[HSE06] La3Rh2NiSn3 [P-62m], (10-10) surface, film 19.4 angstroms in thickness (remark: doubtful: it includes the strain energy of another functional's geometry): surface formation energy = 1.11 J m-2
[r²SCAN] ZrTi5C6 [C2/m], (010) surface, film 13.9 angstroms in thickness: surface formation energy = 3.81 J m-2
[SCAN+rVV10] Al2PSb [Pmc21], (110) surface, film 10.6 angstroms in thickness: theoretical VBM–CBM gap = 1.59 eV
[LDA] Ca4AlSn3 [C2/c], sodium-on-calcium substitution, 1 of 16 replaced (remark: doubtful: it includes the strain energy of another functional's geometry): substitution energy E_sub = 0.98 eV
[TASK] Nb4ZnC2P [P-6m2], gold-on-zinc substitution, 1 of 4 replaced: average DOS within approximately ±0.4 eV of the Fermi level = 0.292 states/eV per atom
[HSE06] Ba2BiTaO6 [C2/m], Mg substituting for Bi, 1 in 4: theoretical max. energy gap near EF = 3.411 eV, theoretical occupied-unoccupied gap = 0.000 eV; vs experiment: Ba2BiTaO6 (R-3): band gap = 3.2 eV (film, 40 nm, optical absorption)
[HSE06] Ti2PtNi2, (100) film, about 10 Å thick (on the ordered crystal's own axes), with Co for the outermost Ni: theoretical VBM–CBM gap = 0.00 eV
[r2SCAN+rVV10] Ba2V5O9 [P4/mmm], neutral Ba vacancy, 32-atom cell: average DOS within approximately ±0.4 eV of the Fermi level = 0.356 states/eV per atom
[HSEsol] Ir4Pd5 [I4/mmm]: average DOS within approximately ±0.4 eV of the Fermi level = 0.931 states/eV per atom
[HSE06] Ti3Ta4SiC4 [P3m1], niobium-on-tantalum substitution (site 1 of 4), 1 of 16 replaced: average DOS within approximately ±0.4 eV of the Fermi level = 0.380 states/eV per atom
[ωB97X] HgZn3S3Se [R3m], neutral Se-on-S antisite (site 5 of 6), 48-atom cell: theoretical max. energy gap near EF = 6.190 eV, theoretical occupied-unoccupied gap = 6.190 eV
[PBEsol] V11Fe [C2/m], neutral missing vanadium atom (site 4 of 5), Fe-rich environment, 24 atoms per supercell: defect formation enthalpy ΔHf = 3.09 eV
[r2SCAN+SOC] IrAg2Zn5 [C2/m], neutral nitrogen at an interstitial site, 32-atom simulation cell, with respect to the elemental phases (remark: doubtful: it includes the strain energy of another functional's geometry): defect formation enthalpy ΔHf = 1.82 eV
[HSE06] Ca3Al2Si2 [C2/m], germanium-on-aluminum substitution, 1 of 10 replaced: substitution energy E_sub = -0.23 eV
[HISS] monoclinic indium niobate: theoretical max. energy gap near EF = 5.644 eV, theoretical occupied-unoccupied gap = 5.644 eV
[r²SCAN] Sc6CuAuAl4 [I4/mmm]: ρ_calc = 4.659 g/cm³, average distance from each atom to its closest neighbor = 2.892 Å, unit-cell parameter a = 4.773 Å, cell parameter along the c axis = 19.97 Å, mean bond length at the Cu site for 8-fold coordination = 2.870 Å, mean bond length at the Au site for 8-fold coordination = 2.870 Å
[PBEsol] Hf5Fe4Pd [P4/mmm], (110) surface, film 8.7 angstroms in thickness: work function = 4.30 eV
[HSE06] Cd2Zn2S3Se [R3m], (11-20) surface, film 8.0 angstroms in thickness: electron affinity (EA) = 3.74 eV
[vdW-DF3-opt1] Ta3W2Mo2 [P-1]: theoretical VBM–CBM gap = 0.00 eV
[r2SCAN+SOC] Ta4W5 [I4/mmm], (101) surface, 9.1 Å film: work function = 3.98 eV
[PBEsol] BaAg2VS4 [I222]: magnetization M = 0.13 μB per atom
[r²SCAN] Fr3As [P63/mmc]: enthalpy of formation = -0.34 eV per atom
[r²SCAN] Ir2Si [Pnma], cobalt-on-iridium substitution (site 1 of 2), 1 of 16 replaced: unit-cell parameter a = 5.260 Å, b-axis lattice constant = 3.972 Å, cell parameter along the c axis = 7.628 Å, average bond length at the dopant site (13 nearest neighbors) = 2.699 Å, ΔV_atom/V_atom = -1.242 %
[r2SCAN+SOC] Cu3Sn [I4/mmm]: enthalpy of formation = 0.07 eV per atom; vs experiment: Cu3Sn (phase not stated): formation enthalpy = -8 kcal/mol
[rVV10] PtTe [R-3m], arsenic-on-tellurium substitution, 1 of 14 replaced (remark: doubtful): substitution energy E_sub = 0.31 eV
[r²SCAN] Sb4STe5, sheet (remark: doubtful): electron affinity (EA) = 4.20 eV
[HSE06] CuCd2InSe4 [Cm], (010) surface, film 10.5 angstroms in thickness: theoretical VBM–CBM gap = 1.42 eV; vs experiment: bulk CuCd2InSe4 (alloy, F-43m): band gap = 1.05 eV
[HSE06] Cu2InAlTe4 [I-42m]: theoretical VBM–CBM gap = 1.17 eV
[HSE06] Ga3Al2NP4, (010) film, ca. 8 Å thick, in the ordered crystal's own setting: theoretical minimum direct band gap = 2.361 eV
[vdW-DF2] K2NiF4-type distrontium ruthenate, sodium-on-strontium substitution, 1 of 10 replaced: average DOS within approximately ±0.4 eV of the Fermi level = 0.496 states/eV per atom
[PBEsol] Hf5Rh4Zn [P4/mmm], (101) surface, film 12.9 angstroms in thickness: surface formation energy = 2.38 J m-2
[PET-MAD-S 1.6 (machine-learned potential)] Li2SrAg2P2 [R-3m], silicon-on-phosphorus substitution, 1 of 8 replaced: substitution energy E_sub = 1.53 eV